With PBE, we obtain for Cd3SSeTe (Imm2) a lattice constant a of 4.431 Å, a lattice constant b of 4.432 Å, a lattice constant c of 18.65 Å, a density of 5.223 g/cm³, a mean distance to the nearest neighbour of 2.673 Å and a shortest distance from Te to its first shell of neighbours of 2.826 Å. Calculations on orthorhombic NiCuAl$_2$ (Imm2, no. 44) (+1% [001] uniaxial strain, lateral dimensions fixed) with PBEsol yield a density of states within about 0.2 eV of the Fermi level of 0.381 states/eV per atom, a mean Fermi velocity of 6.690 10⁵ m/s and an energy relative to the unstrained cell of 0.483 meV/atom. In experiments on MoSSe (P3m1), the optical gap is 1.78 eV (film, 1 layer, 0 K, photoluminescence of the neutral exciton). With GW (G₀W₀@PBEsol), we obtain for hexagonal MoSSe (P$\bar{6}$m2, no. 187) (-2.4% uniaxial strain parallel to [1$\bar{1}$00]) a calculated band gap of 1.08 eV. Calculations on SnPtS4 (P3m1) (+1.6% biaxial strain in the (0001) plane, other dimensions held) with LDA yield an energy relative to the unstrained cell of 6.397 meV/atom and a mean in-plane stress, positive in tension of 3.270 GPa.